BeMoO4 [P3121] was studied in r2SCAN+U, where its V/N equals 14.3 Å³ per atom. Within DFT-HSE06, AgLuTe2 [P3m1] is found to have a ΔEf of -1.03 eV per atom. BaIn2SiS6 [P1] was studied in r2SCAN+rVV10, where its magnetic moment equals 0.00 μB per atom. Within DFT-r2SCAN, LiYPt2P2 [P-3m1] is found to have a bulk modulus K of 133 GPa. Within DFT-r2SCAN, KCd2IO6 [R3] is found to have a computed direct band gap of 1.92 eV. Hf2Ta3C4N [I4/mmm] was studied in DFT-r2SCAN, where its modulus of rigidity equals 211 GPa and its E equals 513 GPa. Within HSEsol, NaCuZnS2 [P21/m] is found to have a V/N of 17.7 Å³ per atom. Within DFT-r2SCAN, Th2Zn [I4/mcm] is found to have a theoretical density of 10.89 g/cm^3, a formation energy with respect to competing phases of -18 meV atom⁻¹, an E_coh of 4.62 eV per atom and a total DOS at the Fermi energy of 0.92 per eV per atom. Within r2SCAN+rVV10, Bi2Mn2Te5 [P-3m1] is found to have a V/N of 30.3 Å³ per atom. LiHfIrSn [F-43m] was studied in DFT-r2SCAN, where its theoretical density equals 11.90 g/cm^3, its formation energy with respect to competing phases equals 385 meV atom⁻¹, its E_coh equals 5.01 eV per atom and its total DOS at the Fermi energy equals 0.46 per eV per atom. GeF2 [Cmc21] was studied in DFT-r2SCAN, where its V/N equals 20.7 Å³ per atom. Experimentally, GeF2 (P212121) has a volume of 16.73 Å³/atom (diffraction). Within DFT-PBE, CaGe2F6 [Fdd2] is found to have a V/N of 26.8 Å³ per atom. Within DD-r2SCANH with spin-orbit coupling, K2Na2PdH4 [I4mm] is found to have a computed band gap of 1.37 eV. Rb2LiVO4 [Cmc21] was studied in DFT-HSE06, where its computed band gap equals 5.63 eV. Measurements on Rb2LiVO4 (Cmc21) find an optical gap of 3.8 eV (at an unstated temperature, by diffuse reflectance, on a polycrystalline sample). Within DFT-r2SCAN, NiPd2O4 [Fd-3m] is found to have a theoretical density of 7.09 g/cm^3, a formation energy with respect to competing phases of 200 meV atom⁻¹, an E_coh of 4.00 eV per atom and a total DOS at the Fermi energy of 0.46 per eV per atom. Pd6PtHg2Tl [Cmmm] was studied in DFT-r2SCAN, where its ΔEf equals -0.18 eV per atom.